When D03 WTa3 is calculated with HSE, the theoretical band gap E_g is 0.00 eV.
When HfBaN2 (P4/nmm) is calculated with HSE, the theoretical band gap E_g is 2.28 eV. Measurements on it find a band gap of 2.17 eV (polycrystal, optical absorption edge).
We ran GGA-PBEsol on Pd2B (C2/m) (on the lattice of Ni2B) and found that its theoretical band gap E_g is 0.00 eV.
When Rh3Ru (P-6m2) is calculated with HSE, the theoretical band gap E_g is 0.00 eV.
When Ir3Pt (Cmmm) is calculated with HSE, the theoretical band gap E_g is 0.00 eV.
When BaMgAl2Ga (F222) is calculated with GGA-PBEsol (remark: doubtful: it relaxed to a cell whose proportions differ from the given one's by over 8%), the theoretical band gap E_g is 0.00 eV.
We ran HSE on PtSrP2 (P2/m) and found that its theoretical band gap E_g is 0.00 eV.
When trilithium antimonide (Li3Sb) (Fm-3m) is calculated with HSE, the theoretical band gap E_g is 1.21 eV. In the lab, it shows a band gap of 1.25 eV (β).
When Ni6Ru3WMo2 (C2/m) (-2.4% equibiaxial strain in (001)) is calculated with GGA-PBEsol, the theoretical band gap E_g is 0.00 eV.
We ran GGA-PBEsol on BaAlIn2Ge (Imm2) and found that its theoretical band gap E_g is 0.00 eV.
When Mg2Zn3CdO6 (P1) is calculated with DD-r2SCANH, the theoretical band gap E_g is 3.87 eV.
When Al2In2CaBaTe8 (P422) (-2% equibiaxial strain in (001)) is calculated with HSE, the theoretical band gap E_g is 1.31 eV.
We ran HSE on InScAlN3 (P2/m) and found that its theoretical band gap E_g is 2.50 eV.
We ran HSE on MgBaTe2 (R-3m) and found that its theoretical band gap E_g is 2.13 eV.
We ran r²SCAN on ZnAuPdZr (F-43m) and found that its theoretical band gap E_g is 0.00 eV.
We ran r²SCAN on TiSe2 (Pbcn) and found that its theoretical band gap E_g is 0.20 eV. Measurements on TiSe2 (1T, normal state (1x1x1), P-3m1) find a band gap of 0.08 eV (300 K, ARPES).
We ran HISS+SOC on 2H-BaNiO3 (P63/mmc) and found that its theoretical band gap E_g is 3.98 eV.
When ordered Mo0.4W0.6N (P-6m2) is calculated with optB88-vdW, the theoretical band gap E_g is 0.00 eV.
When ordered Ga0.5Al0.5N (P4/nmm) (P = 5 GPa) is calculated with SG4, the theoretical band gap E_g is 2.18 eV.
When BiCs2YSeS3 (Pm) is calculated with HSE, the theoretical band gap E_g is 2.50 eV.
When MoSrSe4 (I4_1/a) is calculated with GW (G₀W₀@HSE06), the theoretical band gap E_g is 1.41 eV.
When Mg2ScPt3 (P4/mmm) is calculated with HSE, the theoretical band gap E_g is 0.00 eV.
When NiIr2 (P-3m1) ([11-20] axis strained uniaxially by +1%) is calculated with HISS, the theoretical band gap E_g is 0.00 eV.
We ran HSE on beta-strontium carbodiimide (R-3m) (sheared by +1.8% between the [11-20] and [0001] axes) and found that its theoretical band gap E_g is 4.37 eV.
We ran r²SCAN on B3P2Sb (P3m1) (remark: doubtful: the gap is so narrow that the bands may be crossed or inverted) and found that its theoretical band gap E_g is 0.13 eV.
When ZnAu2Ti (Fm-3m) is calculated with PBEsol+DMFT, the theoretical band gap E_g is 0.00 eV.
When SnPb2STe2 (P-3m1) is calculated with r2SCAN0, the theoretical band gap E_g is 1.25 eV.
When InSiTe3 (P-31m) is calculated with DD-RSH-CAM, the theoretical band gap E_g is 1.02 eV.
When wurtzite carborundum (+1.5% (11-20) biaxial strain, out-of-plane dimension fixed) is calculated with HSE, the theoretical band gap E_g is 3.12 eV. Experimentally, unstrained SiC (2H, P63mc) has a band gap of 3.3 eV (298 K, indirect, approximate).
We ran DSH on LaBrClI (Pm) (sheared by +3.38% between the [100] and [010] axes) and found that its theoretical band gap E_g is 4.76 eV.
When wurtzite-kesterite AZTS is calculated with DD-PBE0, the theoretical band gap E_g is 1.75 eV.
When antiperovskite Sr3SnO (Pm-3m) (+1.6% uniaxial strain along [001], other dimensions held) is calculated with HSE, the theoretical band gap E_g is 0.17 eV.